DFT results

At the r2SCAN level, Si5C4Ge in Imm2 shows a lattice constant a of 3.159 Å, a cell length b of 16.44 Å, a lattice parameter c of 4.592 Å, a ρ_calc of 3.636 g cm⁻³ and an average nearest-neighbour interatomic distance of 1.943 Å.

At the LDA level, Pb2HgSe3 in P-3m1 (remark: without LO-TO splitting) shows a maximum zone-center phonon frequency (no LO-TO splitting) of 146 cm-1.

According to PBEsol, NbBGe2 in R3m has a volume of 15 Å3/atom.

According to LDA, Mg2Cl3Br in P3m1 has a hole effective mass (harmonic mean over directions) of 0.837 m_e, a G_VRH of 15.58 GPa, an E_VRH of 39.39 GPa, a C11 of 73.14 GPa and a C12 of 19.94 GPa.

At the PBEsol level, Hg2AsBr in P3m1 shows a ρ_calc of 7.359 g cm⁻³, a lattice constant a of 4.461 Å, a lattice parameter c of 7.278 Å and a mean first-shell distance at the Hg site of 2.722 Å.

At the PBEsol level, InGaPAs in P3m1 (-2% uniaxial strain along [0001]) shows a volume of 24 Å3/atom.

According to PBEsol, InGa2AlO6 in R3 (-1.5% strain applied along the [1-100] axis) has a CBM effective mass of 0.25 m_e.

At the PBEsol level, Al6AsSb5 in Cm shows a computed min. direct gap of 0.905 eV.

According to PBEsol, GeHf5N8 in F-43m has a volume of 12 Å3/atom.

According to PBE, GaBP2 in R3m (remark: without LO-TO splitting) has a maximum zone-center phonon frequency (no LO-TO splitting) of 711 cm-1.

At the r2SCAN level, CoRuAl2 in Fm-3m shows a compression modulus of 208 GPa.

At the PBE level, Ga5AlP6 in P3m1 (+0.5% strain applied along the [1-100] axis) shows a volume of 21 Å3/atom.

According to PBEsol, rock salt lanthanum monoantimonide has a volume of 34 Å3/atom. In the lab, it shows a volume of 33.93 Å³/atom (diffraction).

According to PBE+D3(BJ), WNbS2Te2 in P-6m2 has a compression modulus of 53 GPa.

According to PBEsol, willemite-II trisilicon tetranitride in I-43d has an energy relative to the P63/m phase of 84.00 meV/atom.

At the PBEsol level, aluminium arsenide (AlAs) (remark: without LO-TO splitting) shows a maximum zone-center phonon frequency (no LO-TO splitting) of 354 cm-1. As measured, AlAs (F-43m) has a highest zone-centre phonon of 363 cm⁻¹ (zinc blende, Raman).

According to r2SCAN, Li2ScTa in Pmm2 (+1.5% strain applied along the [100] axis) (remark: doubtful: the average over energy may be far from the value at the Fermi level itself, and can even change the other way) has a density of states within about 0.2 eV of the Fermi energy of 0.683 states/eV per atom.

According to PBE, wurtzite aluminum monophosphide (lattice fixed to that of GaP) (remark: without LO-TO splitting) has a maximum zone-center phonon frequency (no LO-TO splitting) of 426 cm-1.

At the GFN1-xTB (tight binding) level, Ga6SbAs5 in P3m1 (+3% biaxial strain in the (11-20) plane) shows a volume of 26 Å3/atom.

According to LDA, InAlS3 in R32 has a compression modulus of 96 GPa.

At the SCAN level, MgW in Cmmm (-1.5% isotropic strain within the (001) plane) shows a density of states within about 0.2 eV of the Fermi energy of 0.519 states/eV per atom, a mean magnitude of the group velocity on the Fermi surface of 5.597 10⁵ m/s, a strain energy per atom of 10.39 meV/atom and a ⟨σ_∥⟩ (tension positive) of -6.917 GPa.

According to PBEsol, Ba2CeSnO6 in P4/mmm has a volume of 16 Å3/atom.

According to GFN1-xTB (tight binding), GeSi3 in Imm2 (+1.5% biaxial strain in the (010) plane, other dimensions held) has a lowest zone-center optical phonon frequency (negative if imaginary) of 71.06 cm-1.

At the r2SCAN level, BaHgS2 in R-3m shows a C44 of 0.16 GPa.